{"formula": "GeSiC2", "sg": "P-4m2", "xc": "GLLB-SC", "computed lowest direct band-gap energy E_dir [eV]": 2.904}
{"formula": "Li5PS", "sg": "P4/mmm", "xc": "DSH", "computed lowest direct band-gap energy E_dir [eV]": 3.400}
{"formula": "SnHgS₂", "sg": "R3m", "xc": "PBE0", "computed lowest direct band-gap energy E_dir [eV]": 1.887}
{"formula": "8H-SiC", "sg": "P6₃mc", "xc": "HSE06", "computed lowest direct band-gap energy E_dir [eV]": 3.880, "experiment": "SiC (cubic, F-43m): smallest direct gap = 6.0 eV (300 K)"}
{"formula": "ordered In₀.₅Al₀.₅Se", "sg": "Pnma", "xc": "HSE12", "computed lowest direct band-gap energy E_dir [eV]": 1.786}
{"formula": "BSi₂As", "sg": "I4̄2d", "case": "+1.5% biaxial strain in the (001) plane", "xc": "HSE06", "computed lowest direct band-gap energy E_dir [eV]": 0.630, "E_strain [meV per atom]": 5.249, "avg. in-plane stress (+ = tension) [GPa]": 3.432}
{"formula": "ordered ZrS₁.₅Te₀.₅", "sg": "Pm", "xc": "HSE06+D3(BJ)", "computed lowest direct band-gap energy E_dir [eV]": 0.495}
{"formula": "ordered Sn₀.₈Si₀.₂S₀.₈Se₁.₂", "sg": "P3m1", "xc": "GW (G0W0 from r2SCAN)", "computed lowest direct band-gap energy E_dir [eV]": 1.487}
{"formula": "RbNaBr2", "sg": "R-3m", "xc": "HSE06", "computed lowest direct band-gap energy E_dir [eV]": 5.222, "direction-averaged hole mass mh (harmonic mean) [m_e]": 1.355, "Hill-averaged shear modulus GH [GPa]": 8.00, "VRH Young's modulus [GPa]": 20.52, "elastic tensor component C11 [GPa]": 23.51, "elastic tensor component C12 [GPa]": 10.47}
{"formula": "ordered InP₀.₆As₀.₄", "sg": "Imm2", "xc": "LDA", "remark": "doubtful: the gap is so narrow that the bands may be crossed or inverted", "computed lowest direct band-gap energy E_dir [eV]": 0.068, "experiment": "InP0.6As0.4 (alloy, F-43m): band gap = 0.93 eV (film, 4 K, photoluminescence)"}
{"formula": "ordered Cs₀.₅Rb₂.₅AuBr₂", "sg": "C2/m", "case": "-1.5% biaxial strain in the (001) plane", "xc": "evGW@r2SCAN", "computed lowest direct band-gap energy E_dir [eV]": 6.016}
{"formula": "ScSnIO₆", "sg": "P312", "case": "+1.2% biaxial strain in the (0001) plane", "xc": "HISS", "computed lowest direct band-gap energy E_dir [eV]": 2.643}
{"formula": "wurtzite ZnS", "sg": "P6₃mc", "xc": "DD-RSH-CAM", "computed lowest direct band-gap energy E_dir [eV]": 4.017, "experiment": "band gap = 3.91 eV (2H, 2 K, gap at Gamma)"}
{"formula": "MgHgS2", "sg": "R-3m", "case": "+1% biaxial strain in the (0001) plane, other dimensions held", "xc": "SCAN+rVV10", "computed lowest direct band-gap energy E_dir [eV]": 2.409}
{"formula": "Y₂Sc₂AlN₅", "sg": "R3m", "case": "-2% uniaxial strain along [1-100]", "xc": "CAM-B3LYP+SOC", "computed lowest direct band-gap energy E_dir [eV]": 4.891, "E_strain [meV per atom]": 4.490, "applied uniaxial stress (σ > 0 for tension) [GPa]": -6.155}
{"formula": "TiTeSe₂S₂", "sg": "P1̄", "case": "+3.6% biaxial strain in the (100) plane, other dimensions held", "xc": "HSE06+D3(BJ)", "computed lowest direct band-gap energy E_dir [eV]": 0.533, "E_strain [meV per atom]": 18.46, "avg. in-plane stress (+ = tension) [GPa]": 3.371}